First-principles data

orthorhombic iron orthoniobate(010) surface (Cmmm, #65), 10.1 Å film by DFT (PBEsol) (remark: not the ground state) => net spin moment 0.79 μ_B/atom
hexagonal titanium monoaluminide(11-20) surface (P-6m2, #187), 7.1 Å film by DFT (r2SCAN) => theoretical band-gap energy 0.00 eV; vs experimental value: bulk TiAl (P4/mmm): band gap = 0 eV (metallic, no gap)
Sc2PtZn (Fm-3m) by DFT (PBE) => density of states N(E) averaged over approximately EF ± 0.2 eV 0.555 states/eV per atom, avg. Fermi velocity vF 4.453 10⁵ m/s
rhombohedral ordered InSe0.5S0.5 (R3m, #160), ultrathin sheet, 2 layers by HSE06@PBE (remark: doubtful) => ionization energy 6.46 eV
trigonal Se (P3121), Sb substituting for Se, 1 in 27 by PBEsol+D3 (remark: doubtful: it includes the strain energy of another functional's geometry) => substitutional energy -0.18 eV
orthorhombic tantalum titanium silicide (TaTiSi2) (Cmmm, #65), (100) surface plane, 8.9 Å film by WC (remark: doubtful: it includes the strain energy of another functional's geometry) => surface energy per unit area 2.22 J/m²
indium(III) phosphide(110) surface, 12.6 Å film by WC (remark: doubtful: it includes the strain energy of another functional's geometry) => surface energy per unit area 0.67 J/m²; vs experimental value: surface energy = 0.86 J/m² ((110) face, fracture surface energy)
cubic CsF6GeRb(110) surface (F-43m, #216), 9.5 Å film by HSE06@PBE => ionization energy 10.02 eV
rhombohedral Bi2SeTe2 (R3m, #160), ultrathin sheet, 1 layer by HSE06@PBE (remark: doubtful) => ionization energy 6.15 eV
monoclinic Cu3Al intermetallic (P2_1/m, #11), neutral V_Cu (next to 1 Al and 11 Cu), 32-atom cell, Cu-rich by SevenNet-l3i5 (machine-learned potential) => E_f 1.07 eV
BaMnCoAs2 (I-4m2) by DFT (PBE) (remark: doubtful) => net spin moment 0.37 μ_B/atom
trigonal C2SiTi(11-20) surface (P3m1, #156), 6.4 Å film by DFT (PBE) => surface energy per unit area 1.93 J/m²